First-principles data

monoclinic SnSiGe₂ (Cm, monoclinic)
functional: PET-OMat-S (machine-learned potential)
mean atomic volume: 26 A^3/atom

tetragonal HfZr₃O₈ (P-4m2, tetragonal), biaxially strained by -1.5% in the (001) plane
functional: GGA-PBE
mean atomic volume: 11 A^3/atom

trigonal BAl₃P₂As₂ (P3m1, trigonal)
functional: GFN1-xTB (tight binding)
incompressibility: 82 GPa

orthorhombic HfZr₂TiO₈ (Pmm2, orthorhombic)
functional: LDA
directional harmonic mean hole mass ⟨1/m_h*⟩⁻¹: 1.532 m_0

bcc vanadium
functional: GGA-PBEsol
electronic density of states near the Fermi level (within about 0.2 eV): 1.714 states/eV per atom
mean Fermi speed: 4.092 10⁵ m/s
ħω_p (directional average): 8.424 eV
orientationally averaged ρλ figure of merit: 3.372 10⁻¹⁶ Ω m²
experiment: plasma energy = 4.9 eV (295 K, Drude fit)

GaAlN2 (Cm), +1% biaxial strain in the (010) plane
functional: GGA-PBE
a: 11.77 Å
b: 3.156 Å
c-axis length: 5.545 Å
density ρ: 4.560 g/cm³
average nearest-neighbor distance: 1.926 Å
shortest center-to-vertex distance in the Ga coordination polyhedron: 1.961 Å

monoclinic ZrHf₃N₄ (C2/m, monoclinic)
functional: PET-OMat-S (machine-learned potential)
incompressibility: 249 GPa

FeNbS4 (P-6m2)
functional: PBE+D3(BJ)
magnetic moment per atom: 0.2 μB per atom

cubic CsPbBr3 (Pm-3m), +3% uniaxial strain along [110], other dimensions held
functional: LDA
remark: doubtful: the result may have an error that comes from the set-up or the analysis
conduction-band effective mass: 0.21 m_0

body-centered cubic tantalum
functional: GGA-PBE
mean atomic volume: 18 A^3/atom
experiment: volume = 18.01 Å³/atom (diffraction)

orthorhombic Ga₃AlPAs₃ (Amm2, orthorhombic), uniaxial [010] strain of -1.6%
functional: HSE06@PBE
calculated E_g^dir: 1.404 eV

orthorhombic PtFeNi₂ (Pmmm, orthorhombic)
functional: MACE-MPA-0 (machine-learned potential)
remark: not the ground state
Hill shear modulus: 78.89 GPa
Hill Young's modulus E_H: 209.0 GPa
highest zone-center phonon frequency of the computed cell: 227.0 cm^-1
ν_VRH: 0.325
longitudinal wave speed c_L in a polycrystal: 4.994 km s⁻¹
transverse elastic wave velocity in the polycrystal: 2.545 km s⁻¹

hexagonal Ag₃Bi (P-6m2, hexagonal)
functional: revPBE
remark: doubtful: it includes the strain energy of another functional's geometry
ΔE_f: 0.2 eV per atom

tetragonal HfZrGe₂O₈ (I-4, tetragonal), biaxially strained by -1% in the (001) plane
functional: r²SCAN
a: 4.814 Å
c-axis length: 10.63 Å
density ρ: 7.322 g/cm³
average nearest-neighbor distance: 1.825 Å
shortest center-to-vertex distance in the Ge coordination polyhedron: 1.768 Å
longest Ge bond length in the first coordination shell: 1.768 Å

orthorhombic Mg₂CdWSe₆ (Imm2, orthorhombic)
functional: TPSS
remark: doubtful: the gap is so narrow that the bands may be inverted
directional harmonic mean hole mass ⟨1/m_h*⟩⁻¹: 0.451 m_0

rocksalt cadmium selenide
functional: r2SCAN+rVV10
incompressibility: 74 GPa
experiment: bulk modulus = 74 GPa (6-coordinate, high-pressure phase)

orthorhombic TmNiSn₄ (Cmmm, orthorhombic)
functional: GGA-PBE
a: 4.398 Å
b: 28.42 Å
c-axis length: 4.477 Å

h-tungsten trioxide (P6/mmm, hexagonal)
functional: GGA-PBEsol
Hill shear modulus: 117.3 GPa
Hill Young's modulus E_H: 290.8 GPa
C11: 390.1 GPa
C12: 91.38 GPa
C13: 32.38 GPa

monoclinic yttrium sesquichloride (Y₂Cl₃) (C2/m, monoclinic)
functional: GGA-PBE
remark: doubtful
a: 15.70 Å
c-axis length: 10.31 Å
experiment: a = 15.144, b = 3.825, c = 10.077 Å (powder, Guinier X-ray diffraction, on the paper's own axes)

orthorhombic zinc telluride (ZnTe) (Cmcm, orthorhombic), constrained to the MnTe lattice
functional: GGA-PBEsol
average nearest-neighbor distance: 2.751 Å
average nearest-neighbor distance at the 8-coordinate Zn site: 2.822 Å

hexagonal GdCuSn (P6₃mc, hexagonal), under uniaxial strain of +2% in the [1-100] direction, other dimensions fixed
functional: GGA-PBE
average nearest-neighbor distance: 2.817 Å
shortest center-to-vertex distance in the Cu coordination polyhedron: 2.733 Å
longest Cu bond length in the first coordination shell: 3.058 Å

rhombohedral Si₂GeSn (R3m, rhombohedral), biaxially strained by -1.5% in the (10-10) plane
functional: GFN1-xTB (tight binding)
mean atomic volume: 24 A^3/atom

alpha-titanium
functional: RPBE
lowest Γ-point phonon frequency excluding acoustic modes (imaginary reported as negative): 122.7 cm^-1

B2 nickel monoaluminide, constrained to the IrAl lattice
functional: GGA-PBEsol
incompressibility: 93 GPa
experiment: unstrained NiAl (Pm-3m): bulk modulus = 158 GPa